1. CuS in P6_3mc, no. 186, -1.2% equibiaxial strain in (0001): DFT (PBEsol) (remark: without LO-TO splitting) highest-frequency Γ mode without LO–TO splitting 336 cm^-1; vs expt.: CuS (P63/mmc): highest zone-centre phonon = 475 cm⁻¹ (film, Raman spectroscopy)
2. Ca5VO6 in C2/m, no. 12, +2% axial strain in the [010] direction: hybrid DFT (HSE06) (remark: not the ground state) calculated energy gap 2.78 eV
3. half-Heusler ZrPtSn: DFT (PBEsol) formation enthalpy -1.06 eV per atom
4. Sc3AlB8 in P6/mmm, no. 191: PET-OMAD-S (machine-learned potential) mean atomic volume 9.4 Å³/atom
5. Fr3Cs2HBr4 in C2/m, no. 12: DFT (PBEsol) isotropic shear modulus μ (Hill approximation) 5.56 GPa, isotropic Young's modulus in the Voigt–Reuss–Hill (VRH) scheme 14.25 GPa, maximum zone-centre vibrational frequency of the computational cell 434.6 cm^-1, Voigt-Reuss-Hill Poisson ratio ν_VRH 0.281, v_L (polycrystal) 1.995 km s⁻¹, polycrystalline transverse sound velocity 1.102 km s⁻¹
6. SrYAl4 in F-43m, no. 216: OFR2 mean atomic volume 21.2 Å³/atom
7. Ta3W2Ti in P4/mmm, no. 123: DFT (PBEsol) electrical resistivity at 300 K 23.8 uOhm cm
8. Hf2GaSb3 in P-4m2, no. 115, under an applied pressure of 6 GPa: HISS average DOS within approximately ±0.2 eV of the Fermi level 0.246 states/eV per atom